First-principles data

| crystal | space group | case | method | remark | result | measured |
|---|---|---|---|---|---|---|
| YSc3Al4Si4 | Cm | - | PBEsol | - | volume 18 Å³ per atom | - |
| tetragonal Ta2Rh2In | I4/mmm | - | BEEF-vdW | - | volume 17 Å³ per atom | - |
| rhombohedral lanthanum scandate (LaScO3) | R3c | - | HSE06+BSE | doubtful | binding energy of the lowest direct exciton 0.438 eV; energy of the lowest bright exciton 5.455 eV; refractive index at 589 nm with excitons 2.195 | LaScO3 (Pnma): refractive index 2.11 (film, ellipsometry at 400 nm) |
| hexagonal BaCaBiH | P-6m2 | - | LDA | - | calculated band gap 0.5 eV | - |
| monoclinic Au2N2C2SO | Pm | ε_biax = +2% in the (001) plane | PET-OMat-S+D3(BJ) (machine-learned potential) | - | energy relative to the unstrained cell 0.846 meV/atom; mean in-plane stress, positive in tension 0.375 GPa | - |
| cubic aluminum arsenide | - | uniaxial [110] strain of +3% | PBEsol | - | energy relative to the unstrained cell 6.388 meV/atom; uniaxial stress, positive in tension 2.952 GPa | - |
| tetragonal Zr4NiPd | I422 | - | EAM (force field) | - | volume 20 Å³ per atom | - |
| MnFeS2 | P-4m2 | - | rVV10 | doubtful | magnetic moment 0.2 μB per atom | - |
| orthorhombic CoTeI | Pmmn | at 3 GPa | optB88-vdW | - | density of states within about 0.2 eV of the Fermi level 0.506 states/eV per atom | - |
| triclinic Ti2Sn2Te3SSe4 | P1 | - | PBEsol | - | lowest optical phonon at the zone centre (negative if imaginary) 25.99 cm⁻¹ | - |
| tetragonal Pd8SiGe3 | I4mm | - | HISS | - | calculated band gap 0.0 eV | - |
| rhombohedral HgCd4S2Se3 | R3m | - | PBEsol | - | lowest optical phonon at the zone centre (negative if imaginary) 21.22 cm⁻¹; mean lattice thermal conductivity at 300 K 2.786 W/(m K); lattice thermal conductivity across the c axis at 300 K 3.117 W/(m K); mean lattice thermal conductivity at 300 K with a single isotope of each element 2.826 W/(m K) | - |
| rhombohedral ZnIn4N4S | R3m | ε_biax = +1% in the (0001) plane | PET-OMAD-S (machine-learned potential) | - | volume 16 Å³ per atom | - |
| rhombohedral BaSrLaRuO6 | R3 | - | HSE06 | not the ground state | volume 15 Å³ per atom | - |
| hexagonal LuCuAl | P6_3/mmc | - | PBEsol | - | formation energy -0.4 eV per atom | - |
| monoclinic BaAg2SiTe2SSe | Cm | - | PBEsol | - | hole mass (harmonic mean over directions) 0.385 m_e; highest zone-centre vibration of the computed cell 490.8 cm⁻¹ | - |